{"compound": "Cd2Y", "space_group": "I4/mmm", "method": "r2SCAN", "formation energy [eV/atom]": -0.28}
{"compound": "SrCu9Sn4", "space_group": "I4/mcm", "method": "r2SCAN", "net magnetic moment [μB/atom]": 0.00}
{"compound": "Ba2Sr2Bi2O9", "space_group": "P-3m1", "method": "DD-RSH-CAM with spin-orbit coupling", "computed excess of the least direct gap over the band gap by DD-RSH-CAM [eV]": 0.00}
{"compound": "PdPb2F6", "space_group": "Cmce", "method": "HSE06", "computed band gap [eV]": 3.57}
{"compound": "YLuCl6", "space_group": "Fm-3m", "method": "r2SCAN0", "computed band gap [eV]": 6.59}
{"compound": "Cu2Li2O3", "space_group": "C2/m", "method": "r2SCAN", "volume [Å³/atom]": 9.6}
{"compound": "BaFe2O4 (barium monoferrite)", "space_group": "Ama2", "method": "r2SCAN+U", "net magnetic moment [μB/atom]": 0.00}
{"compound": "Co4KO8", "space_group": "I4/m", "method": "r2SCAN", "density [g/cm³]": 5.31, "energy above competing phases [meV/atom]": -46, "cohesive energy [eV/atom]": 4.63, "states at Fermi level [per eV per atom]": 0.17}
{"compound": "IrS2 (iridium disulphide)", "space_group": "Pa-3", "method": "PBE", "volume [Å³/atom]": 15.8, "expt.": "IrS2 (Pnma): volume 16.54 Å³/atom (diffraction)"}
{"compound": "Tc3Sb", "space_group": "P63/mmc", "method": "a learned potential, on a structure that the potential relaxed and DFT didn't", "volume by a learned potential, on a structure that it relaxed and DFT didn't [Å³ per atom]": 15.49, "formation energy by a learned potential, on a structure that it relaxed and DFT didn't [eV per atom]": 0.224, "energy above rivals by a learned potential, on a structure that it relaxed and DFT didn't [meV per atom]": 265}
{"compound": "KLaO2", "space_group": "R-3m", "method": "r2SCAN", "volume [Å³/atom]": 18.6, "expt.": "volume 18.49 Å³/atom (diffraction)"}
{"compound": "ThN2Br2", "space_group": "Immm", "method": "rev-vdW-DF2", "formation energy [eV/atom]": -1.05}
{"compound": "Bi2AlK3", "space_group": "Ibam", "method": "r2SCAN+rVV10", "volume [Å³/atom]": 39.1}
{"compound": "Ni2BaGe2", "space_group": "C2/m", "method": "r2SCAN+rVV10", "volume [Å³/atom]": 20.2}
{"compound": "KSb2F7", "space_group": "C2/m", "method": "r2SCAN", "net magnetic moment [μB/atom]": 0.00}
{"compound": "Cs2Ti2O5", "space_group": "R-3m", "method": "G0W0 from r2SCAN, before the exciton", "computed band gap by G0W0, before the exciton [eV]": 5.76}